compound & symmetry & system & experiment & method & remark & result \\
\hline
Co1 Pd1 & #51 & - & - & MEAM (force field) & - & energy of mixing from Co and Pd in the P63/mmc structure -143.5 meV/atom \\
RaGa2SiSe6 & P1 & neutral H interstitial, 30-atom cell & - & DFT-PBEsol & - & net spin moment of the cell 1 μB; largest spin moment on one atom 0.273 μB \\
Hf1 In1 N1 Ti1 & #164 & Zr on the Ti site (ZrTi), substituted fraction x = 1/8 & - & MACE-MPA-0 (machine-learned potential) & - & substitution energy 0.14 eV \\
S1 V2 & #129 & neutral S-site vacancy (v_S), 24-atom supercell & - & DFT (LDA) & - & density of states within about 0.4 eV of the Fermi level 0.777 states/eV per atom \\
UBC & Cmcm & (100) surface, 3.6 Å film & - & SG4 & - & work function 3.00 eV \\
Au4 Ca3 Y1 & #229 & Na on the Ca site (NaCa), substituted fraction x = 1/12 & - & DFT-r2SCAN & - & density of states within about 0.4 eV of the Fermi level 0.602 states/eV per atom \\
Hg1 Se1 Te1 Zn1 & #31 & - & - & optPBE-vdW & doubtful: it includes the strain energy of another functional's geometry & formation energy -0.32 eV per atom \\
Nb1 Ta1 V1 W9 & #44 & - & - & PET-MAD-S 1.6 (machine-learned potential) & - & formation energy -0.06 eV per atom \\
Ga3 In1 Se4 & #8 & - & - & HISS & - & electron effective mass 0.16 electron masses \\
Mo2 Nb1 Ta1 W4 & #115 & - & - & DFT-PBEsol & - & bulk modulus 281 GPa \\
Ir1 Y3 & #62 & (100) surface plane, slab thickness = 7.2 Å & bulk Ir1 Y3 (Pnma): band gap 0 eV (metallic, no gap) & DFT-r2SCAN & - & computed band gap 0.00 eV \\
CaNbRh2 & P4/mmm & (110) surface, 6.7 Å film & - & rev-vdW-DF2 & doubtful: it includes the strain energy of another functional's geometry & surface energy 1.52 J/m² \\